The (100) surface plane of orthorhombic ordered Ga$_{0.6}$Al$_{0.4}$As (#44) (thickness t = 8.1 Å) was studied in HSE06@PBE, where its theoretical band gap equals 1.75 eV. Experiment gives Ga0.6Al0.4As (alloy, F-43m) a band gap of 1.92 eV (film, 296 K, band-edge photoluminescence peak energy, composition by AES).
Within PBEsol, CrMoCN (P3m1) (remark: doubtful) is found to have a theoretical band gap of 0.00 eV.
PbSbAsO6 (P312) was studied in GW (G0W0@PBE), where its theoretical band gap equals 3.63 eV.
Within r2SCAN, the (001) surface of Ti3CN2 (I4/mmm) (6.4 Å film) is found to have a theoretical band gap of 0.00 eV.
Within HSE03, tetragonal SnZnSb$_2$ (#122) is found to have a theoretical band gap of 0.43 eV. In experiments on it, the band gap is 0.4 eV.
The (100) surface plane of tetragonal CdBaSbF (#129) (thickness t = 7.0 Å) was studied in PBE, where its theoretical band gap equals 0.46 eV.
The (110) surface plane of zinc-blende InN (thickness t = 7.1 Å) was studied in PBEsol, where its theoretical band gap equals 0.64 eV. When bulk InN (zincblende, F-43m) is measured, the band gap is 0.61 eV (direct).
orthorhombic ZrO$_2$ (#29) was studied in LDA, where its theoretical band gap equals 3.81 eV. Measurements on ZrO2 (phase not stated) find a band gap of 5.8 eV (gate oxide).
The (11$\bar{2}$0) surface plane of rhombohedral MgSrSeTe (#160) (thickness t = 4.3 Å) was studied in GLLB-SC, where its theoretical band gap equals 4.67 eV.
Within LDA, tetragonal ordered Sn$_{0.5}$Si$_{0.5}$O$_2$ (#113) is found to have a theoretical band gap of 1.98 eV.
Within PBE0@PBE, the (11$\bar{2}$0) surface plane of trigonal Al$_2$InSb$_3$ (#156) (thickness t = 6.7 Å) is found to have a theoretical band gap of 1.29 eV.
The (11$\bar{2}$0) surface plane of trigonal BeMgO$_2$ (#156) (thickness t = 7.5 Å) was studied in HSE06@PBE, where its theoretical band gap equals 5.02 eV.
Within LDA (VWN), the (001) surface plane of rock-salt ZnO (#225) (thickness t = 12.8 Å) is found to have a theoretical band gap of 0.82 eV. As measured, bulk ZnO (phase not stated) has a band gap of 3.37 eV (intrinsic ZnO).
An ultrathin sheet of orthorhombic SnO (#31) (4 monolayers) was studied in HSE06+D3(BJ)-ATM, where its theoretical band gap equals 2.29 eV. When SnO (P4/nmm) is measured, the optical gap is 4.2 eV (nanostructure, 1 layer, electron energy-loss onset).
Within PBEsol, the (10$\bar{1}$0) surface plane of wurtzite CdO (thickness t = 6.3 Å) is found to have a theoretical band gap of 0.62 eV. Measurements on bulk CdO (Fm-3m) find an optical gap of 2.5 eV.
Within HSE06@PBE, the (11$\bar{2}$0) surface plane of rhombohedral SnPbSTe (#160) (thickness t = 8.8 Å) is found to have a theoretical band gap of 1.42 eV.